Crystal & Symmetry & Case & Theory & Remark & Result & lab value \\
\hline
Mn(SCN)2 & C2/m & - & r²SCAN+rVV10 & - & highest magnetic moment on any atom 3.93 μB; volume magnetization μ$_{0M}$ 0.00 T; energy by which FM order is favored over the best competing order -52 meV per magnetic atom & ordered moment 4.02 μB (for Mn, 1.5 K, neutron powder diffraction) \\
Pd$_{33}$Se$_4$ & Cmmm, no. 65 & - & r²SCAN+rVV10 & the magnetic order is undecided & net spin moment 0.2 μB per atom & - \\
Lu$_3$Ba$_4$NaH$_6$O$_6$ & P2$_1$/c, no. 14 & site: Lu1 & PBEsol ΔSCF, scaled to measurement & - & estimated energy of the first Ce³⁺ 4f–5d absorption band 1.45 eV & - \\
Cd$_5$CaAs$_2$Cl$_6$ & P$\bar{3}$m1, no. 164 & - & r²SCAN+rVV10 & - & net spin moment 0.0 μB per atom & - \\
Hf$_6$TlB$_8$Bi$_3$ & P$\bar{6}$m2, no. 187 & - & r²SCAN+rVV10 & - & formation energy per atom -0.7 eV per atom & - \\
ReMoSi$_3$ & I4mm, no. 107 & (110) surface plane & DFT (r2SCAN) & - & surface energy σ 1.8 J m⁻² & - \\
Ga$_3$Cu$_3$Ir$_7$Ti$_7$Li$_3$Sb$_4$ & R3, no. 146 & - & DFT (r2SCAN) & - & shear modulus 54 GPa; E 145 GPa & - \\
MgTiO2 & R-3m & - & hybrid DFT (HSE06) & - & formation energy per atom -2.6 eV per atom & - \\